{"formula": "MgGa₂SnN₄", "sg": "I-42m", "xc": "GGA-PBEsol", "theoretical E_g [eV]": 1.20}
{"formula": "YCdInO₄", "sg": "R3m", "case": "on the lattice of ScCdInO4", "xc": "HSE06", "theoretical E_g [eV]": 2.70}
{"formula": "BaSrPI", "sg": "R3m", "xc": "LDA", "theoretical E_g [eV]": 1.39}
{"formula": "K₂SeI₄", "sg": "I4/mmm", "xc": "DSH", "theoretical E_g [eV]": 3.28}
{"formula": "Cd2ZnS3", "sg": "P63mc", "xc": "HSE06", "theoretical E_g [eV]": 2.35}
{"formula": "RbHgAlF₆", "sg": "P312", "case": "on the lattice of RbHgGaF6", "xc": "HSE06", "theoretical E_g [eV]": 5.19}
{"formula": "MgCu2GeSe4", "sg": "I-42m", "case": "+3% uniaxial strain along [001], other dimensions held", "xc": "r²SCAN", "theoretical E_g [eV]": 0.32}
{"formula": "tetragonal perovskite strontium hafnate", "case": "+3% biaxial strain in the (001) plane", "xc": "GLLB-SC", "theoretical E_g [eV]": 7.01, "lab value": "unstrained SrHfO3 (cubic perovskite, Pm-3m): band gap 6.1 eV"}
{"formula": "Ag₃BiSe₄", "sg": "I-42m", "xc": "HSE06", "theoretical E_g [eV]": 0.00}
{"formula": "PbMgSnSe₃", "sg": "Imm2", "xc": "GGA-PBEsol", "theoretical E_g [eV]": 0.26}
{"formula": "TiSe (titanium monoselenide)", "sg": "Pnma", "xc": "HSE06", "theoretical E_g [eV]": 0.00}
{"formula": "GaAl₄N₅", "sg": "Immm", "case": "+1.5% uniaxial strain along [010]", "xc": "HSE06", "theoretical E_g [eV]": 4.41}
{"formula": "MgHg₂Zn₅S₈", "sg": "P3m1", "xc": "rVV10", "theoretical E_g [eV]": 0.56}
{"formula": "Al₃Ga₂As₅", "sg": "Imm2", "xc": "PBE0", "theoretical E_g [eV]": 2.71}
{"formula": "Rh3Zn", "sg": "P4/mmm", "case": "on the lattice of Cu3Zn", "xc": "HSE06", "theoretical E_g [eV]": 0.00}
{"formula": "YAsO₃", "sg": "R3m", "case": "on the lattice of InAsO3", "xc": "LDA", "theoretical E_g [eV]": 4.14}
{"formula": "BeCdO₂", "sg": "I-42d", "case": "at 6 GPa", "xc": "TPSSh", "theoretical E_g [eV]": 2.40}
{"formula": "B2 RuAl", "sg": "Pm-3m", "xc": "vdW-DF3-opt2", "theoretical E_g [eV]": 0.00, "lab value": "band gap 0 eV (metallic, no gap)"}
{"formula": "AlHF₂", "sg": "C2/c", "xc": "GLLB-SC", "theoretical E_g [eV]": 9.78}
{"formula": "galena (PbS)", "sg": "Fm-3m", "case": "-1.5% uniaxial strain along [110]", "xc": "r²SCAN+rVV10", "theoretical E_g [eV]": 0.44, "lab value": "unstrained PbS (Fm-3m): band gap 0.41 eV (powder, diffuse reflectance)"}
{"formula": "L12 VRh₃", "case": "+1.5% uniaxial strain along [111], other dimensions held", "xc": "HSE12", "theoretical E_g [eV]": 0.00}
{"formula": "PbZn₂CdSe₂Te₂", "sg": "Cm", "xc": "B1WC", "theoretical E_g [eV]": 1.65}
{"formula": "Cd₃HgSeS₂Te", "sg": "Cm", "xc": "HSE06", "theoretical E_g [eV]": 0.93}
{"formula": "La₂NiO₂", "sg": "I4/mmm", "case": "on the lattice of La2NiN2", "xc": "r²SCAN+rVV10", "theoretical E_g [eV]": 0.00}